Simulation summary

Crystal  Symmetry  Case  Functional  Remark  Result  measured
MoCo2  Fd-3m  -0.75% uniaxial strain along [001]  EAM (force field)  -  energy relative to the unstrained cell 0.337 meV/atom; uniaxial stress, positive in tension -1.100 GPa  -
orthorhombic Mo1 O9 W2  Cmmm  under uniaxial strain of +1.5% in the [001] direction  DFT (PBE)  -  volume 14.2 Å³ per atom  -
monoclinic C1 Hf2 N3 Nb2  Pm  (001)-plane biaxial strain: +1.5%, cell clamped out of plane  PET-OMat-S (machine-learned potential)  -  energy relative to the unstrained cell 9.662 meV/atom; mean in-plane stress, positive in tension 8.703 GPa  -
tetragonal O6 Sn1 Sr2 Zr1  P4/mbm  -  DFT (PBEsol)  -  energy of formation -2.88 eV per atom  -
Mo2 Re1 S5 Se1  -  nanosheet, uniaxial Δa/a_0 = -1%, with a the shortest lattice vector  DFT (PBE)  -  computed band gap 0.00 eV  -
tetragonal Ba2 O6 Sn1 Zr1  P4/mmm  ε_biax = -1.2% in the (001) plane  DFT (PBEsol)  -  volume 14.1 Å³ per atom  -
hexagonal Mo1 Se4 W1  P-6m2  ε_biax = +1.5% in the (0001) plane  PBE+D3(BJ)  -  lattice constant a 3.325 Å; lattice constant c 12.67 Å; density 8.153 g/cm³; mean distance to the nearest neighbour 2.539 Å; shortest distance from W to its first shell of neighbours 2.543 Å; longest distance from W to its first shell of neighbours 2.543 Å  -
Sr2RuSnO6  P4/mmm  -  DFT (PBEsol)  doubtful  energy of formation -2.03 eV per atom  -
orthorhombic Hf1 O6 Sr2 Ti1  Amm2  ε_biax = +1.5% in the (001) plane  r2SCAN meta-GGA  doubtful  mean electron mass 2.93 electron masses  -
rhombohedral Al3 As3 Ga1 P1  R3m  -  DFT (PBE)  -  mean electron mass 0.10 electron masses  -
monoclinic O8 Si1 Ti3  P2/m  ε_biax = -2.4% in the (001) plane  DFT (PBEsol)  doubtful  mean electron mass 0.99 electron masses  -
triclinic Cd1 F12 Pt2 Zn1  P-1  ε_biax = -1.5% in the (001) plane  SevenNet-0+D3(BJ) (machine-learned potential)  -  energy relative to the unstrained cell 0.849 meV/atom; mean in-plane stress, positive in tension -0.684 GPa  -
1T-niobium(IV) telluride  P-3m1  ε_biax = -1.5% in the (0001) plane  PBE+D3(BJ)  -  lattice constant a 3.580 Å; lattice constant c 6.678 Å; density 7.800 g/cm³; mean distance to the nearest neighbour 2.782 Å; shortest distance from Nb to its first shell of neighbours 2.782 Å; longest distance from Nb to its first shell of neighbours 2.782 Å  NbTe2 (P-3m1): a = 3.66 Å (nanostructure); unstrained NbTe2 (monoclinic, distorted octahedral, C2/m): density 7.37 g/cm³
tetragonal Ag1 Cl2 Cu1  P-4m2  external pressure of 2 GPa  MACE-MPA-0 (machine-learned potential)  doubtful: it relaxed to a cell whose proportions differ from the given one's by over 8%; without LO-TO splitting  top optical phonon 225 cm⁻¹  -
CdZnO2  P3m1  -1.5% biaxial strain in the (0001) plane  DFT (PBEsol)  -  lattice constant a 3.329 Å; lattice constant c 5.718 Å; density 6.349 g/cm³; mean distance to the nearest neighbour 2.010 Å; shortest distance from O to its first shell of neighbours 1.932 Å; longest distance from O to its first shell of neighbours 2.186 Å  -
B1 barium monosulfide  -  ε_biax = +1.5% in the (001) plane  r2SCAN meta-GGA  -  hole mass (harmonic mean over directions) 0.612 m_e  -
Li2PbGeS4  I-42m  -  r2SCAN meta-GGA  -  lattice constant a 6.518 Å; lattice constant c 7.867 Å; density 4.193 g/cm³; mean distance to the nearest neighbour 2.382 Å  a = 6.522, c = 7.76 Å, density 4.244 g/cm³ (tetragonal, 173 K, calculated from X-ray cell)
rhombohedral cesium dichloroiodate (CsICl2)  R-3m  -  DFT-LDA  -  lowest optical phonon at the zone centre (negative if imaginary) 53.67 cm⁻¹; mean electronic relative permittivity 3.903; long-wavelength refractive index (mean over directions) 1.976; birefringence (extraordinary less ordinary index) 0.510  refractive index 2.15 (at 589 nm, along c)
monoclinic Pt1 Si8 Ti6 Zr1  Pm  -  PET-OMAD-S (machine-learned potential)  -  volume 14.9 Å³ per atom  -
CdHgCl4  C2/m  -  DFT-LDA  -  hole mass (harmonic mean over directions) 1.064 m_e; shear modulus (Hill average) 12.46 GPa; Young's modulus (Hill average) 33.07 GPa; Poisson's ratio (Hill average) 0.327  -
hexagonal B1 Li1 Zn3  P6/mmm  external pressure of 6 GPa  DFT-LDA  -  density of states within about 0.2 eV of the Fermi level 0.240 states/eV per atom  -
cubic strontium boride (SrB6)  Pm-3m  constrained to the LaB6 lattice  r2SCAN meta-GGA  -  bulk modulus 169 GPa  -
tetragonal Y2CH2  I-4m2  -  r2SCAN meta-GGA  -  mean electron mass 1.50 electron masses  -
monoclinic N4 Ti1 V2 Zr1  P2/m  ε_biax = -1.2% in the (001) plane  MACE-MPA-0 (machine-learned potential)  -  volume 9.6 Å³ per atom  -